First-principles data

PET-MAD-S 1.6 (machine-learned potential) predicts that La2NTeF [#12] has a volume of 23.5 Å³/atom. DFT-PBEsol predicts that ZrCoGe [#62] (+1% (001) biaxial strain, out-of-plane dimension fixed) has a DOS within ~0.4 eV of EF of 0.731 states/eV per atom, an energy relative to the unstrained structure of 3.557 meV atom⁻¹ and a mean biaxial stress (tension positive) of 3.635 GPa. TASK gives LiScSe2 [#156] an average electron effective mass of 0.92 m_0. SevenNet-0 (machine-learned potential) gives MgZnSe2 [#123] an elastic tensor component C44 of 35.58 GPa, a Poisson's ratio from the Hill-averaged bulk and shear moduli of 0.296, a polycrystalline longitudinal sound velocity of 4.659 km/s, an aggregate shear-wave velocity VS of 2.509 km/s and an elastic-constant Debye temperature TD of 305.7 K. PET-MAD-S 1.6 (machine-learned potential) predicts that Hf2CTe [#194] has an elastic tensor component C44 of 108.4 GPa, a Poisson's ratio from the Hill-averaged bulk and shear moduli of 0.200, a polycrystalline longitudinal sound velocity of 4.854 km/s, an aggregate shear-wave velocity VS of 2.971 km/s and an elastic-constant Debye temperature TD of 376.7 K. OFR2 predicts that InSe [#139] (ε_biax = +0.5% in the (001) plane) has a DOS within ~0.2 eV of EF of 0.099 states/eV per atom, an energy relative to the unstrained structure of 0.301 meV atom⁻¹ and a mean biaxial stress (tension positive) of 0.603 GPa. TASK gives Rh [#166] a DOS within ~0.2 eV of EF of 1.452 states/eV per atom and a mean Fermi speed of 4.248 10⁵ m/s. DFT-HSE06 gives Cu3Mo13 [#38] a DOS within ~0.4 eV of EF of 0.584 states/eV per atom. GFN1-xTB (tight binding) predicts that InAl3P4 [#38] (ε_biax = +1% in the (100) plane) has an energy relative to the unstrained structure of 1.802 meV atom⁻¹ and a mean biaxial stress (tension positive) of 1.269 GPa. In the lab, unstrained C14H24N2NiO15P4 (C2/c) shows a volume of 9.56 Å³/atom (293 K, diffraction). r²SCAN+rVV10 predicts that C14H24N2NiO15P4 [#15] (ε_biax = -2% in the (001) plane) has a volume of 9.0 Å³/atom. DFT-r2SCAN gives Rb2NaSmCl6 [#225] a magnetization M of 0.50 μB/atom. DFT-HSE06 gives Hf5ZrGa2O2 [#38] a theoretical band-gap energy of 0.00 eV. DFT-r2SCAN gives LiAgAl2Sn2Se8 [#44] (uniaxially strained by +1% along [001]) a lattice parameter a of 7.618 Å, a b of 7.881 Å, a length of lattice vector c of 11.05 Å, a density of 5.194 g/cm^3, an average nearest-neighbor distance of 2.583 Å and a minimum distance from Ag to its nearest neighbors of 2.554 Å. evGW0@r²SCAN gives W3MoO12 [#107] (uniaxially strained by -1.2% along [100]) a theoretical direct gap Eg,dir of 1.251 eV and a 50th-percentile optical transition energy of 5.688 eV. AM05 predicts that Ac2CrAlO6 [#123] (remark: not the ground state) has a hole effective mass (harmonic mean over directions) of 1.719 m_0 and a largest on-site spin moment of 2.659 μB. PBEsol+D3(BJ) predicts that MgCdHg2Te4 [#99] has a DOS within ~0.2 eV of EF of 0.493 states/eV per atom. N12 predicts that LiCa2AgCl6 [#146] (pressurized to 0.5 GPa) has a 50th-percentile optical transition energy of 9.102 eV. PET-OMat-S (machine-learned potential) predicts that CaFeSn2 [#63] has a volume of 24.9 Å³/atom. PET-OMAD-S+D3(BJ) (machine-learned potential) predicts that C16H10ZnN4O2 [#2] (remark: doubtful: it relaxed to a cell whose proportions differ from the given one's by over 8%; without LO-TO splitting) has a highest phonon wavenumber at q = 0 (without LO–TO splitting) of 3109 1/cm. DFT-HSE06 predicts that Pt4Ag3Sn [#139] has a DOS within ~0.2 eV of EF of 0.296 states/eV per atom. DFT-r2SCAN gives Zr2MnIn [P4/mmm] (at 7.5 GPa) a DOS within ~0.2 eV of EF of 0.929 states/eV per atom, a mean Fermi speed of 3.517 10⁵ m/s, a spin polarisation near the Fermi level of 0.33 % and a largest on-site spin moment of 3.736 μB. DFT-r2SCAN gives MgHf5 [#189] a formation energy per atom of 0.07 eV atom⁻¹. rev-vdW-DF2 gives NbTe2 [#194] a DOS within ~0.4 eV of EF of 0.661 states/eV per atom. DFT-PBEsol predicts that Ba2C3 [#58] has a hole effective mass (harmonic mean over directions) of 0.973 m_0.